First-principles data

At the r2SCAN+D3(BJ) level, LiBGeSe4 (I-4) shows a volume of 22.1 Å3/atom.

According to optB88-vdW, RhCuAl2 (P3m1) (remark: doubtful) has a density of states within about 0.2 eV of the Fermi energy of 0.475 states/eV per atom.

At the DFT-PBEsol level, D022 vanadium trialuminide (+1% (001) biaxial strain) shows a theoretical energy gap of 0.00 eV.

At the PBE0@PBE level, Li2PdO2 (Immm) (-1.5% uniaxial strain parallel to [010]) shows a theoretical minimum direct band gap of 4.456 eV.

As measured, CaTiO3 (Pnma) has a volume of 11.17 Å³/atom (298 K, diffraction). According to DFT-PBE, CaTiO3 (R-3) has a volume of 12.4 Å3/atom.

At the DFT-PBE level, VMo2B6 (R-3m) shows a density of states within about 0.4 eV of the Fermi energy of 0.496 states/eV per atom.

According to PBE+D3, caesium chloride (F-43m) has an energy relative to the CsCl-type phase of 147.4 meV atom⁻¹.

At the DFT-HSE06 level, TiGeO4 (Cmmm) (in the SnGeO4 lattice) shows a theoretical energy gap of 2.53 eV.

As measured, CdO (Fm-3m) has a volume of 12.94 Å³/atom (diffraction). According to DFT-PBEsol, CdO (Fm-3m) has a volume of 13.0 Å3/atom.

At the DFT-PBEsol level, NiCu (P4/mmm) (on the lattice of IrCu) shows an average nearest-neighbor distance of 2.618 Å and an average distance from the Ni site to its 12 nearest neighbors of 2.631 Å.

According to DFT-PBEsol, PtAlCu2 (I-4m2) has a density of states within about 0.2 eV of the Fermi energy of 0.329 states/eV per atom, an average band velocity magnitude at EF of 7.886 10⁵ m/s, a shear modulus (VRH average) of 58.03 GPa, a polycrystalline Young's modulus (Hill) of 157.8 GPa, an elastic stiffness c11 of 229.6 GPa and an elastic stiffness c12 of 156.8 GPa.

At the PET-OMat-S (machine-learned potential) level, TiTaW2 (Cmm2) shows a compression modulus of 202 GPa.

At the DFT-PBE level, Hg2SeS (P-4m2) shows a ΔH_mix relative to HgS (F-43m) and HgSe (F-43m) of 5.042 meV atom⁻¹.

Measurements on NaBr (Fm-3m) find a highest zone-centre phonon of 135 cm⁻¹ (film, far-infrared transmission). According to DFT-PBEsol, rock-salt sodium bromide (Fm-3m) (+1% (111) biaxial strain) (remark: without LO-TO splitting) has a highest phonon wavenumber at q = 0 (without LO–TO splitting) of 135 cm⁻¹.

At the PET-OMat-S (machine-learned potential) level, 3C-SiC (F-43m) (-2% uniaxial strain along [110]) shows a strain energy Es of 6.321 meV atom⁻¹ and a tension-positive uniaxial stress of -9.686 GPa.

According to MACE-MPA-0 (machine-learned potential), ZnLa (Pm-3m) has a compression modulus of 44 GPa.

Experiment gives unstrained CoSi2 (Fm-3m) a volume of 12.87 Å³/atom (diffraction). According to RPBE, fluorite-type cobalt disilicide (Fm-3m) (-2% uniaxial strain parallel to [001]) has a volume of 12.9 Å3/atom.

Experimentally, unstrained CdSe (P63mc) has a bulk modulus of 53 GPa. According to DFT-PBEsol, zinc-blende cadmium(II) selenide (-0.8% uniaxial strain parallel to [001]) has a compression modulus of 52 GPa.

At the DFT-r2SCAN level, BaAu2 (P6/mmm) (+0.5% biaxial strain in the (10-10) plane) shows a density of states within about 0.2 eV of the Fermi energy of 0.319 states/eV per atom, an average band velocity magnitude at EF of 6.239 10⁵ m/s, a direction-averaged Drude plasma frequency of 4.180 eV, a direction-averaged ρλ of 24.22 10⁻¹⁶ Ω m², a strain energy Es of 0.237 meV atom⁻¹ and a mean in-plane stress σ∥ (positive = tensile) of 0.281 GPa.

Measurements on KSbO3 (R-3) find a volume of 15.11 Å³/atom (diffraction). At the DFT-PBEsol level, KSbO3 (R-3) shows a volume of 15.5 Å3/atom.

At the DFT-PBEsol level, In2BAsSb2 (I-4m2) (remark: without LO-TO splitting) shows a highest phonon wavenumber at q = 0 (without LO–TO splitting) of 475 cm⁻¹.

According to PET-OMAD-S (machine-learned potential), B2NP (P3m1) ([11-20]–[1-100] shear strain: +3.6%) has a strain energy Es of 5.147 meV atom⁻¹ and a shearing stress (τ) of 5.139 GPa.

At the DFT-PBEsol level, rock-salt strontium monotelluride (Fm-3m) (-1% uniaxial strain parallel to [001]) shows a volume of 35.9 Å3/atom.

According to PET-MAD-S 1.6 (machine-learned potential), AlB2-type HfB2 (P6/mmm) (at 10 GPa) has a lowest Γ-point phonon frequency excluding acoustic modes (imaginary reported as negative) of 466.2 cm⁻¹.